Simulation summary

[WC] CdInAlO4 [R3m], (11-20) surface, 5.0 Å film: ionization energy = 5.6 eV
[RPBE] C40 CrSi2 [P6222], neutral Cr vacancy, 27-atom cell, Si-rich (remark: doubtful: it includes the strain energy of another functional's geometry): formation energy = 1.7 eV
[GGA-PBEsol] NiSb2 [Pnnm]: calculated bandgap = 0.0 eV
[GGA-PBE] Zn₃CuAg [P3m1]: lattice parameter a = 4.227 Å, unit-cell edge length c = 5.235 Å, crystal density = 7.533 g/cm^3, average distance from each atom to its closest neighbor = 2.521 Å, minimum interatomic distance = 2.447 Å
[MACE-MPA-0 (machine-learned potential)] ordered Ba₀.₅Sr₀.₅HfO₃ [Cmmm]: bulk modulus B = 154 GPa
[r²SCAN] K2TaSbO6 [P4/mmm] (remark: doubtful): calculated largest energy gap near the Fermi level = 1.277 eV, calculated occupied-unoccupied gap = 1.277 eV
[GGA-PBEsol] CoCu4, (100) film, about 7 Å thick ({211} on the underlying cubic axes), with Ag for the outermost Cu: average distance from each atom to its closest neighbor = 2.463 Å, height difference Δz between the highest and lowest atoms = 6.975 Å, nearest-neighbor distance between a substituted site and the rest of the film = 2.599 Å
[HSE06@PBE] Y₂GeSiO₇ [Cm], N_O (site 5 of 5), 1 in 21 (remark: doubtful): calculated largest energy gap near the Fermi level = 3.001 eV
[MACE-MPA-0+D3(BJ) (machine-learned potential)] ordered In₀.₆Al₀.₄As [R3m], V_Al[0] (site 2 of 2), 40-atom cell, from the pure elements: formation energy = 2.6 eV
[GGA-PBE] MnP-type palladium monosilicide: atomic volume = 15 Å3/atom; vs expt.: volume 14.51 Å³/atom (diffraction)
[mBJ] Al2PAs [R3m], neutral As interstitial, 28-atom cell: maximum spin magnetic moment on a single atom = 0.225 μB
[GGA-PBE] InScYN₃ (112̄0) [P3m1], 5.0 Å film: ionization energy = 3.6 eV